When ilmenite-type O$_{3}$SnZn is calculated with r2SCAN, the V/N is 11 Å3/atom.
When CdO$_{4}$Zn$_{3}$ (space group Amm2, orthorhombic) is calculated with PBEsol, the Debye temperature Θ$_{D}$ from the average sound velocity is 306.6 K.
We ran LDA on Br$_{6}$Mo (space group P-31m, trigonal) (at 3 GPa) and found that its V/N is 24 Å3/atom.
When cubic Na$_{2}$O$_{4}$W is calculated with HSE06+BSE, the binding energy E$_{b}$ of the lowest-energy direct exciton is 2.676 eV, the lowest optically allowed excitonic transition energy is 4.290 eV and the n$_{BSE}$(589 nm) is 1.784. In experiments on it, the refractive index is 1.679 (powder, at 589 nm, grain immersion).